Calculated properties

With GGA-PBEsol, we obtain for PbNb₆TaZr₂ in Pmma, orthorhombic a volume of 19.0 Å³/atom.
With r²SCAN, we obtain for Sc₃TeSe in P6₃mc, hexagonal a volume of 23.8 Å³/atom.
With r²SCAN, we obtain for NiCrTaB₂ in Imm2, orthorhombic a volume of 9.9 Å³/atom.
With r²SCAN, we obtain for LiGeB₃ in Pa3̄, cubic a volume of 11.5 Å³/atom.
Calculations on ScNbO₄ (scandium niobate) in I4̄m2, tetragonal with HSE06 yield a volume of 13.1 Å³/atom.
With r²SCAN, we obtain for In₃O in P3̄m1, trigonal a volume of 21.1 Å³/atom.
Calculations on Rh₂PtYO₆ in Cmmm, orthorhombic with r²SCAN yield a volume of 11.7 Å³/atom.
Calculations on Al₅Tl₄CsGe₅O₂₀ in P4̄, tetragonal with HSE06 yield a volume of 18.9 Å³/atom.
With r2SCAN+rVV10, we obtain for Hg2GaTe3Br in Pc a volume of 33.4 Å³/atom.
Calculations on Cs₅SiBiAs₂ in Pnma, orthorhombic with r²SCAN yield a volume of 42.4 Å³/atom.
Calculations on CrSi₂O₅ in Pnma, orthorhombic with r²SCAN yield a volume of 17.5 Å³/atom.
Calculations on Sr₂Te₇O₁₆ in P1, triclinic with r²SCAN yield a volume of 17.2 Å³/atom.
With r2SCAN+rVV10, we obtain for Ta₃N₄ in I4̄m2, tetragonal a volume of 10.8 Å³/atom.
Calculations on BeOs₃VB₇ in P6₃mc, hexagonal with r²SCAN yield a volume of 9.0 Å³/atom.
Calculations on Mg₂AsH in I4̄2d, tetragonal with r²SCAN yield a volume of 19.2 Å³/atom.
With r²SCAN, we obtain for AlGa₂Pd₂Ni in P2₁2₁2₁, orthorhombic (no spin) a volume of 13.8 Å³/atom.
Calculations on ZnMg₇O₈ in P4/mmm, tetragonal with r²SCAN yield a volume of 9.3 Å³/atom.
Calculations on Nb₃Bi₃TeO₁₄ in R3, rhombohedral with r²SCAN yield a volume of 14.9 Å³/atom.
With r²SCAN, we obtain for Zr₄BN₃ in Pm3̄m, cubic a volume of 12.6 Å³/atom.
In experiments on PbWO4 (I41/a), the volume is 14.87 Å³/atom (1 K, diffraction). With r2SCAN+U, we obtain for scheelite-type PbWO4 in I41/a a volume of 15.1 Å³/atom.
With r²SCAN, we obtain for Sn₂GaAgP₄ in I4̄, tetragonal a volume of 23.4 Å³/atom.
With r2SCAN+rVV10, we obtain for BiSb₃O₆ in P2₁, monoclinic a volume of 16.5 Å³/atom.
Calculations on NiVB₃ in Cmcm, orthorhombic with r²SCAN yield a volume of 7.8 Å³/atom.
Calculations on NaPb2Mn2V3O12 in I41/acd with r2SCAN+U yield a volume of 13.3 Å³/atom.